Computed values

| Crystal | Symmetry | System | Method | Result | observed |
|---|---|---|---|---|---|
| Ca₃Mg₆Sb₂NAs₃ | #157 | - | evGW0@r2SCAN | calculated band gap 2.4 eV | - |
| Ti₆NiS₂ | #189 | - | r²SCAN | density 5.222 g/cm³; mean distance to the nearest neighbour 2.500 Å; lattice constant a 6.694 Å; lattice constant c 3.360 Å; mean distance from the Ni site to its 6 nearest neighbours 2.393 Å | - |
| Cu4PtAl5 | P4/mmm | - | HSE06 | volume 14 Å³/atom | - |
| RbLiGeF₆ | #149 | - | PBEsol | calculated band gap 6.2 eV | - |
| Ca₂LaAsO₆ | #14 | on the lattice of Ca2LaSbO6 | HSE06 | calculated smallest direct gap 4.865 eV | - |
| y-Y₂Si₂O₇ | - | +2% biaxial strain in the (001) plane | r²SCAN | volume 13 Å³/atom | unstrained Y2Si2O7 (P21/m): volume 12.79 Å³/atom (diffraction) |
| MoTi2Se3Te3 | P3m1 | - | rev-vdW-DF2 | volume 24 Å³/atom | - |
| LiAgBa₂Te₂F₂ | #115 | on the lattice of LiAgPb2Te2F2 | DD-r2SCANH | calculated band gap 3.4 eV | - |